1. CuH6O14Pb4S2 [P-1, #2]: r2SCAN+rVV10 formation energy -1.4 eV atom⁻¹
2. Cl6CrMn [C2, #5]: r2SCAN+U formation energy -1.3 eV atom⁻¹
3. AgAs2LiMn2 [P4/nmm, #129]: HSE06 hybrid DFT formation energy -0.5 eV atom⁻¹
4. H3KMn [Pm-3m, #221]: r2SCAN meta-GGA formation energy -0.2 eV atom⁻¹
5. CoCu2O4 [Fd-3m, #227]: r2SCAN meta-GGA formation energy -0.8 eV atom⁻¹
6. AuLi2Sb [F-43m, #216]: r2SCAN+rVV10 formation energy -0.6 eV atom⁻¹
7. CrN3Nd2 [Immm, #71]: DFT (PBE) formation energy -1.0 eV atom⁻¹
8. AsGaGeSe [P-3m1, #164]: r2SCAN+rVV10 formation energy -0.3 eV atom⁻¹
9. rhombohedral FGdO: DFT (PBE) formation energy -3.8 eV atom⁻¹ [experiment: formation enthalpy = -4.148 eV/atom (powder, 298 K, oxide melt drop solution calorimetry)]
10. SmPd5As [P4/mmm]: DFT (PBE) formation energy -0.7 eV atom⁻¹
11. Cs2Ag2Cl5 [P4/mmm]: r2SCAN+rVV10 formation energy -1.5 eV atom⁻¹
12. ordered TiSe0.5S1.5 [Pm, #6]: r2SCAN+rVV10 formation energy -1.5 eV atom⁻¹
13. Cs2Mo2O7 [C2/c, #15]: r2SCAN+U formation energy -2.1 eV atom⁻¹ [experiment: Cs2Mo2O7 (alpha, monoclinic, P21/c): formation enthalpy = -2302 kJ/mol (powder, 298.15 K, solution calorimetry)]
14. H3Na2Pd [Immm, #71], ISPIN = 1: HSE06 hybrid DFT formation energy -0.3 eV atom⁻¹
15. EuTe [F-43m, #216]: r2SCAN+rVV10 formation energy -1.5 eV atom⁻¹ [experiment: EuTe (Fm-3m): formation enthalpy = -389.9 kJ/mol]
16. MnSe [Pnma, #62]: DFT (PBE) formation energy -0.1 eV atom⁻¹ [experiment: MnSe (Fm-3m): formation enthalpy = -160 kJ/mol (powder, vapour decomposition)]